DFT results

Measurements on Al0.25Ga0.75N (alloy) find an optical gap of 4.2 eV (film, nanostructure, 10 K, approximate absorption edge, waveguide layer in GaN quantum dot heterostructure, photoluminescence excitation). We ran hybrid DFT (HSE06) on Ga3AlN4 (P-43m, no. 215) and found that its computed largest energy gap near the Fermi level is 3.654 eV and its computed energy separation between the highest filled and lowest empty states is 3.654 eV.
We ran DFT (r2SCAN) on Li3AsO4 (Pmn21) and found that its computed largest energy gap near the Fermi level is 5.236 eV and its computed energy separation between the highest filled and lowest empty states is 5.236 eV.
In the lab, BaTiO3 (tetragonal, P4mm) shows a band gap of 3.3 eV. We ran HSE03 on rhombohedral BaTiO3 and found that its computed largest energy gap near the Fermi level is 3.765 eV and its computed energy separation between the highest filled and lowest empty states is 3.765 eV.
We ran rev-vdW-DF2 on W3MoSe8 (Pmm2) and found that its computed largest energy gap near the Fermi level is 0.881 eV and its computed energy separation between the highest filled and lowest empty states is 0.881 eV.
When nitrogen on the oxygen site (NO) (site 4 of 6) in InAl3O6 (Cm, no. 8) (5.56% N) is calculated with HSE06@PBE, the computed largest energy gap near the Fermi level is 2.759 eV, the computed energy separation between the highest filled and lowest empty states is 1.613 eV, the total magnetic moment per cell is 1 Bohr magnetons and the maximum site-projected spin moment is 0.219 Bohr magnetons.
As measured, undoped Hg3Bi2S2Cl8 (C2/m) has a band gap of 3.26 eV (optical measurement). When lead on the bismuth site (PbBi) in Hg3Bi2S2Cl8 (C2/m, no. 12) (25% Pb) is calculated with r2SCAN+D3(BJ), the computed largest energy gap near the Fermi level is 3.043 eV and the computed energy separation between the highest filled and lowest empty states is 0.000 eV.
We ran LAK on niobium on the titanium site (NbTi) (site 3 of 3) in ZrTi3O8 (Pm, no. 6) (1 in 6) (remark: doubtful: the moment doesn't fit the electron count, so bands are partly filled on this k-mesh) and found that its computed largest energy gap near the Fermi level is 3.249 eV and its computed energy separation between the highest filled and lowest empty states is 0.000 eV.
We ran hybrid DFT (HSE06) on a neutral vacant selenium site (VSe) (site 1 of 2) in W2MoS4Se2 (P3m1, no. 156) (36-atom cell) and found that its computed largest energy gap near the Fermi level is 0.759 eV and its computed energy separation between the highest filled and lowest empty states is 0.759 eV.